In experiments on unstrained Zn3P2 (tetragonal D5_9 type, P42/nmc), the density is 4.55 g/cm³. In experiments on unstrained Zn3P2 (tetragonal, Zn3P2 type (D5_9), P42/nmc), a = 8.113, c = 11.47 Å (single crystal, single-crystal X-ray diffraction). Within PBEsol, α-Zn3P2 in P42/nmc (+3% biaxial strain in the (100) plane) is found to have a unit-cell parameter c of 11.56 angstrom, a calculated density of 4.589 g cm⁻³, a mean nearest-neighbor separation of 2.360 angstrom, a shortest P–neighbor distance in the first coordination shell of 2.308 angstrom, a maximum first-shell bond length around phosphorus of 2.629 angstrom and a strain component in the direction normal to (100) of -1.724 %.
hexagonal VMoN<sub>2</sub> in P-6m2 ([11-20] axis strained uniaxially by +1.5%) was studied in PBE, where its unit-cell parameter c equals 5.461 angstrom, its calculated density equals 7.623 g cm⁻³, its mean nearest-neighbor separation equals 2.110 angstrom, its shortest N–neighbor distance in the first coordination shell equals 2.096 angstrom, its maximum first-shell bond length around nitrogen equals 2.166 angstrom and its strain averaged over the two transverse directions equals -0.288 %.
Re₂Se₃Te in P3m1 was studied in PBE+D3(BJ) (remark: doubtful), where its unit-cell parameter c equals 12.85 angstrom.
Within PBE, SrGaGeH in P3m1 (+1% biaxial strain in the (10-10) plane) is found to have a unit-cell parameter c of 5.079 angstrom, a calculated density of 4.774 g cm⁻³, a mean nearest-neighbor separation of 2.162 angstrom, a shortest H–neighbor distance in the first coordination shell of 1.808 angstrom, a maximum first-shell bond length around hydrogen of 1.808 angstrom and a strain component in the direction normal to (10-10) of -0.449 %.
RuCoRh in I4mm was studied in PBEsol (remark: doubtful), where its unit-cell parameter c equals 10.80 angstrom.
Within LDA, tetragonal ordered Ge<sub>0.5</sub>Si<sub>2.5</sub>N<sub>4</sub> in I-4 ([110] axis strained uniaxially by +0.75%) is found to have a unit-cell parameter c of 6.484 angstrom, a calculated density of 3.948 g cm⁻³, a mean nearest-neighbor separation of 1.743 angstrom, a shortest Ge–neighbor distance in the first coordination shell of 1.824 angstrom, a maximum first-shell bond length around germanium of 1.826 angstrom and a strain averaged over the two transverse directions of -0.196 %.
rhombohedral ZrNbC<sub>2</sub> in R-3m was studied in PBE (remark: doubtful), where its unit-cell parameter c equals 15.92 angstrom.
trigonal EuSnN<sub>2</sub> in P3m1 ((10-10) biaxial strain, ε = -1%) was studied in PBE, where its unit-cell parameter c equals 5.970 angstrom, its calculated density equals 6.803 g cm⁻³, its mean nearest-neighbor separation equals 2.166 angstrom, its shortest Eu–neighbor distance in the first coordination shell equals 2.319 angstrom, its maximum first-shell bond length around europium equals 2.503 angstrom and its strain component in the direction normal to (10-10) equals 1.204 %.
Within PBEsol, trigonal Fe<sub>3</sub>Co<sub>2</sub>Mn in P-3m1 ((10-10) biaxial strain, ε = -1%) is found to have a unit-cell parameter c of 4.798 angstrom, a calculated density of 8.690 g cm⁻³, a mean nearest-neighbor separation of 2.396 angstrom, a shortest Co–neighbor distance in the first coordination shell of 2.394 angstrom, a maximum first-shell bond length around cobalt of 2.438 angstrom and a strain component in the direction normal to (10-10) of 0.797 %.
Within PBE, hexagonal ordered Si<sub>0.5</sub>Ge<sub>0.5</sub> in P-6m2 ((10-10) biaxial strain, ε = -0.5%) is found to have a unit-cell parameter c of 6.488 angstrom, a calculated density of 3.818 g cm⁻³, a mean nearest-neighbor separation of 2.396 angstrom, a shortest Ge–neighbor distance in the first coordination shell of 2.419 angstrom, a maximum first-shell bond length around germanium of 2.491 angstrom and a strain component in the direction normal to (10-10) of 0.214 %.
rhombohedral ordered CdSn<sub>0.5</sub>Si<sub>0.5</sub>O<sub>3</sub> in R3 ((10-10) biaxial strain, ε = -2.4%) was studied in PBEsol, where its unit-cell parameter c equals 14.45 angstrom, its calculated density equals 6.836 g cm⁻³, its mean nearest-neighbor separation equals 1.904 angstrom, its shortest O–neighbor distance in the first coordination shell equals 1.776 angstrom, its maximum first-shell bond length around oxygen equals 2.184 angstrom and its strain component in the direction normal to (10-10) equals 2.094 %.
Ge3C in P-4m2 (+1% uniaxial strain along [100]) was studied in PBE, where its unit-cell parameter c equals 5.286 angstrom, its calculated density equals 5.404 g cm⁻³, its mean nearest-neighbor separation equals 2.194 angstrom, its shortest C–neighbor distance in the first coordination shell equals 2.120 angstrom, its maximum first-shell bond length around carbon equals 2.134 angstrom and its strain averaged over the two transverse directions equals -0.257 %.
Within r2SCAN, Hg5S4Te in I-4m2 (+2% biaxial strain in the (100) plane) is found to have a unit-cell parameter c of 30.58 angstrom, a calculated density of 7.346 g cm⁻³, a mean nearest-neighbor separation of 2.624 angstrom, a shortest S–neighbor distance in the first coordination shell of 2.596 angstrom, a maximum first-shell bond length around sulfur of 2.614 angstrom and a strain component in the direction normal to (100) of -1.994 %.
Within r2SCAN, Hf3TiAl2C2 in P3m1 (+0.75% biaxial strain in the (10-10) plane) is found to have a unit-cell parameter c of 14.28 angstrom, a calculated density of 8.550 g cm⁻³, a mean nearest-neighbor separation of 2.401 angstrom, a shortest Hf–neighbor distance in the first coordination shell of 2.239 angstrom, a maximum first-shell bond length around hafnium of 2.257 angstrom and a strain component in the direction normal to (10-10) of -0.314 %.
Within PBE, TiNi2AuZn2 in P4mm (-0.8% biaxial strain in the (100) plane) is found to have a unit-cell parameter c of 9.454 angstrom, a calculated density of 9.856 g cm⁻³, a mean nearest-neighbor separation of 2.568 angstrom, a shortest Ti–neighbor distance in the first coordination shell of 2.568 angstrom, a maximum first-shell bond length around titanium of 2.996 angstrom and a strain component in the direction normal to (100) of 1.344 %.
CdPbSSe in R3m (+1% biaxial strain in the (10-10) plane) was studied in PBEsol, where its unit-cell parameter c equals 20.11 angstrom, its calculated density equals 7.416 g cm⁻³, its mean nearest-neighbor separation equals 2.803 angstrom, its shortest S–neighbor distance in the first coordination shell equals 2.712 angstrom, its maximum first-shell bond length around sulfur equals 2.977 angstrom and its strain component in the direction normal to (10-10) equals -1.003 %.
In experiments on unstrained SiC (19H, P3m1), a = 3.08, c = 47.85 Å. In experiments on unstrained SiC (phase not stated), the density is 3.2 g/cm³ (fibre). Within PBE, 19H-SiC ((10-10) biaxial strain, ε = +2%) is found to have a unit-cell parameter c of 49.14 angstrom, a calculated density of 3.053 g cm⁻³, a mean nearest-neighbor separation of 1.904 angstrom, a shortest Si–neighbor distance in the first coordination shell of 1.903 angstrom, a maximum first-shell bond length around silicon of 1.941 angstrom and a strain component in the direction normal to (10-10) of -0.617 %.
Within PBE, hexagonal InAlO<sub>3</sub> in P6<sub>3</sub>/mmc ((10-10) biaxial strain, ε = +2%) is found to have a unit-cell parameter c of 12.26 angstrom, a calculated density of 5.491 g cm⁻³, a mean nearest-neighbor separation of 1.965 angstrom, a shortest Al–neighbor distance in the first coordination shell of 1.884 angstrom, a maximum first-shell bond length around aluminum of 1.933 angstrom and a strain component in the direction normal to (10-10) of -1.822 %.
hexagonal Ti<sub>6</sub>GaPb in P-6m2 ([11-20] axis strained uniaxially by +2%) was studied in PBE, where its unit-cell parameter c equals 4.727 angstrom, its calculated density equals 6.628 g cm⁻³, its mean nearest-neighbor separation equals 2.868 angstrom, its shortest Pb–neighbor distance in the first coordination shell equals 2.900 angstrom, its maximum first-shell bond length around lead equals 2.987 angstrom and its strain averaged over the two transverse directions equals -0.782 %.
Within PBEsol, rhombohedral RuCo<sub>3</sub>Si<sub>4</sub> in R3 ((10-10) biaxial strain, ε = +1.5%) is found to have a unit-cell parameter c of 7.914 angstrom, a calculated density of 7.082 g cm⁻³, a mean nearest-neighbor separation of 2.313 angstrom, a shortest Ru–neighbor distance in the first coordination shell of 2.361 angstrom, a maximum first-shell bond length around ruthenium of 2.830 angstrom and a strain component in the direction normal to (10-10) of -1.193 %.
Within PBE, KCa4AsO3 in P-6m2 (-1% biaxial strain in the (10-10) plane) is found to have a unit-cell parameter c of 4.576 angstrom, a calculated density of 2.457 g cm⁻³, a mean nearest-neighbor separation of 2.378 angstrom, a shortest As–neighbor distance in the first coordination shell of 3.021 angstrom, a maximum first-shell bond length around arsenic of 3.022 angstrom and a strain component in the direction normal to (10-10) of 0.748 %.
Within PBEsol, rhombohedral TiIn<sub>3</sub>O<sub>6</sub> in R3 ([11-20] axis strained uniaxially by +2.4%) is found to have a unit-cell parameter c of 14.16 angstrom, a calculated density of 6.571 g cm⁻³, a mean nearest-neighbor separation of 2.052 angstrom, a shortest In–neighbor distance in the first coordination shell of 2.126 angstrom, a maximum first-shell bond length around indium of 2.376 angstrom and a strain averaged over the two transverse directions of -0.901 %.
Within PBEsol, tetragonal ordered HgSe<sub>0.8</sub>Te<sub>0.2</sub> in I-4m2 ([100] axis strained uniaxially by +1%) is found to have a unit-cell parameter c of 30.65 angstrom, a calculated density of 7.961 g cm⁻³, a mean nearest-neighbor separation of 2.684 angstrom, a shortest Se–neighbor distance in the first coordination shell of 2.669 angstrom, a maximum first-shell bond length around selenium of 2.679 angstrom and a strain averaged over the two transverse directions of -0.371 %.
Within PBE, rhombohedral Ag<sub>6</sub>SiMoO<sub>8</sub> in R3 ((10-10) biaxial strain, ε = +0.75%) is found to have a unit-cell parameter c of 10.17 angstrom, a calculated density of 5.880 g cm⁻³, a mean nearest-neighbor separation of 1.898 angstrom, a shortest O–neighbor distance in the first coordination shell of 1.663 angstrom, a maximum first-shell bond length around oxygen of 1.806 angstrom and a strain component in the direction normal to (10-10) of -1.111 %.
Within PBE, hexagonal ordered Li<sub>3</sub>P<sub>0.5</sub>As<sub>0.5</sub> in P-6m2 ((10-10) biaxial strain, ε = +4.5%) is found to have a unit-cell parameter c of 8.048 angstrom, a calculated density of 1.827 g cm⁻³, a mean nearest-neighbor separation of 2.561 angstrom, a shortest As–neighbor distance in the first coordination shell of 2.490 angstrom, a maximum first-shell bond length around arsenic of 2.931 angstrom and a strain component in the direction normal to (10-10) of -1.106 %.
rhombohedral Ni<sub>4</sub>AgCuSn<sub>2</sub> in R-3m ([1-100] axis strained uniaxially by +2.4%) was studied in PBE, where its unit-cell parameter c equals 21.22 angstrom, its calculated density equals 9.416 g cm⁻³, its mean nearest-neighbor separation equals 2.576 angstrom, its shortest Cu–neighbor distance in the first coordination shell equals 2.538 angstrom, its maximum first-shell bond length around copper equals 2.633 angstrom and its strain averaged over the two transverse directions equals -1.061 %.
In experiments on unstrained Zr2Ni (CuAl2 (C16) type, I4/mcm), a = 6.483, c = 5.267 Å (298 K). In experiments on unstrained Zr2Ni (I4/mcm), the density is 7.234 g/cm³ (single crystal, 293 K). CuAl2-type Zr<sub>2</sub>Ni ([100] axis strained uniaxially by -1.5%) was studied in PBE, where its unit-cell parameter c equals 5.252 angstrom, its calculated density equals 7.250 g cm⁻³, its mean nearest-neighbor separation equals 2.704 angstrom, its shortest Zr–neighbor distance in the first coordination shell equals 2.743 angstrom, its maximum first-shell bond length around zirconium equals 3.466 angstrom and its strain averaged over the two transverse directions equals 0.656 %.
tetragonal CuMnSb in I-4m2 ([100] axis strained uniaxially by -4.5%) was studied in PBEsol, where its unit-cell parameter c equals 6.117 angstrom, its calculated density equals 7.555 g cm⁻³, its mean nearest-neighbor separation equals 2.570 angstrom, its shortest Cu–neighbor distance in the first coordination shell equals 2.569 angstrom, its maximum first-shell bond length around copper equals 2.593 angstrom and its strain averaged over the two transverse directions equals 1.710 %.
trigonal ordered Ga<sub>0.5</sub>Al<sub>0.5</sub>Sb in P3m1 ((10-10) biaxial strain, ε = -1%) was studied in PBEsol, where its unit-cell parameter c equals 21.01 angstrom, its calculated density equals 4.963 g cm⁻³, its mean nearest-neighbor separation equals 2.637 angstrom, its shortest Ga–neighbor distance in the first coordination shell equals 2.625 angstrom, its maximum first-shell bond length around gallium equals 2.651 angstrom and its strain component in the direction normal to (10-10) equals 0.669 %.
Within PBE, rhombohedral Zr<sub>2</sub>Nb<sub>2</sub>MoC<sub>5</sub> in R-3m ((11-20) biaxial strain, ε = -1.5%) is found to have a unit-cell parameter c of 38.62 angstrom, a calculated density of 7.565 g cm⁻³, a mean nearest-neighbor separation of 2.226 angstrom, a shortest C–neighbor distance in the first coordination shell of 2.190 angstrom, a maximum first-shell bond length around carbon of 2.330 angstrom and a strain component in the direction normal to (11-20) of 0.972 %.
Measurements on unstrained Li (P63/mmc) find a = 3.111, c = 5.093 Å (78 K, diffraction). Measurements on unstrained Li (hcp, P63/mmc) find a density of 0.544 g/cm³ (78 K, X-ray diffraction). hexagonal close-packed Li ([11-20] axis strained uniaxially by +2%) was studied in PBE, where its unit-cell parameter c equals 5.053 angstrom, its calculated density equals 0.571 g cm⁻³, its mean nearest-neighbor separation equals 3.013 angstrom, its shortest Li–neighbor distance in the first coordination shell equals 3.013 angstrom, its maximum first-shell bond length around lithium equals 3.102 angstrom and its strain averaged over the two transverse directions equals -0.882 %.
tetragonal KLaTi<sub>2</sub>O<sub>6</sub> in P4/mmm ((100) biaxial strain, ε = -3%) was studied in LDA, where its unit-cell parameter c equals 7.515 angstrom, its calculated density equals 5.563 g cm⁻³, its mean nearest-neighbor separation equals 2.039 angstrom, its shortest K–neighbor distance in the first coordination shell equals 2.712 angstrom, its maximum first-shell bond length around potassium equals 2.829 angstrom and its strain component in the direction normal to (100) equals 2.051 %.